Simulation summary

[DFT (r2SCAN)] trigonal Al₃InSc₂N₆ [No. 164], (0001)-plane biaxial strain: +0.8%: calculated band gap = 1.63 eV
[PBEsol0] monoclinic RhBa₄AsBrCl [No. 10]: calculated band gap = 1.89 eV
[hybrid DFT (HSE06)] tetragonal ZrBaO₃ [No. 140], +3% biaxial strain in (001), no Poisson relaxation: calculated band gap = 4.53 eV; vs measured: unstrained ZrBaO3 (cubic perovskite, Pm-3m): band gap = 5.3 eV
[TPSSh] tetragonal Sn₂NiOsNb₂ [No. 122]: calculated band gap = 0.62 eV
[PBE0] ScGa2AlN4 [P-4m2], -3% biaxial strain in the (110) plane: calculated band gap = 4.28 eV
[mBEEF] RbRaF6 [Pm-3], +2% uniaxial strain along [001], other dimensions held: calculated band gap = 0.00 eV
[r2SCAN+D4] Na2ZnSiTe4 [I-4]: calculated band gap = 1.99 eV
[r2SCANh] tetragonal MgBa₂S₂Br₂ [No. 139], (100)-plane biaxial strain: -2%: calculated band gap = 3.58 eV
[hybrid DFT (HSE06)] cubic CuFeHf₂ [No. 225]: calculated band gap = 0.00 eV
[HSE12s] trigonal Ir₂HfSc₂ [No. 164], under uniaxial strain of +2.25% in the [112̄0] direction, other dimensions fixed: calculated band gap = 0.00 eV
[DFT-PBEsol] tetragonal Pd₃Mo [No. 139]: calculated band gap = 0.00 eV
[HSE03] trigonal AlGa₂P₂As [No. 164]: calculated band gap = 0.00 eV
[hybrid DFT (HSE06)] CuPt-ordered InAlP2 [R3m]: calculated band gap = 2.08 eV; vs measured: In0.5Al0.5P (zincblende random alloy, F-43m): smallest direct gap = 2.6 eV (film, low-temperature optical absorption)
[mBEEF] hexagonal Ti₄WC₅ [No. 187]: calculated band gap = 0.00 eV
[rVV10] monoclinic Pt₂NbTaS₆Se₂ [No. 8], (001)-plane biaxial strain: -1.5%: calculated band gap = 0.00 eV
[SG4] TaNb2W2Mo [Cmmm]: calculated band gap = 0.00 eV